Na₃BaGe₃ (P6₃/m) was studied in r2SCAN, where its computed band gap equals 0.0 eV.
Ho₄Mn₃RuSi₄ (Pm) was studied in r2SCAN (remark: 4f levels left out), where its computed band gap equals 0.0 eV.
Al₂GeS (I4̄2d) was studied in DD-r²SCANH with spin-orbit coupling, where its computed band gap equals 2.0 eV.
Within HSE06, TeSe₃O (P1) is found to have a computed band gap of 1.9 eV.
Cd₅OS₄ (I4̄) was studied in HSE06, where its computed band gap equals 1.8 eV.
MgGa₂GeN₄ (I4̄2m) was studied in HSE06, where its computed band gap equals 3.4 eV.
Within HSE06, HgCd7Te8 (F-43m) is found to have a computed band gap of 1.3 eV.
Within HSE06, K₂TlGdI₆ (P2₁/c) is found to have a computed band gap of 3.4 eV.
KZnAs (P6̄m2) was studied in HSE06, where its computed band gap equals 1.1 eV.
Cu₃VO₆ (Cmc2₁) was studied in r²SCAN+U, where its computed band gap equals 1.0 eV.
Within rev-vdW-DF2, zirconium pentatelluride (ZrTe₅) (Cmcm) is found to have a computed band gap of 0.0 eV. When ZrTe5 (Cmcm) is measured, the band gap is 0.01 eV (orthorhombic Cmcm, single crystal, 2 K, magneto-optical transmission).
Within HSE06, Sr2GeS4 (Ama2) is found to have a computed band gap of 3.8 eV.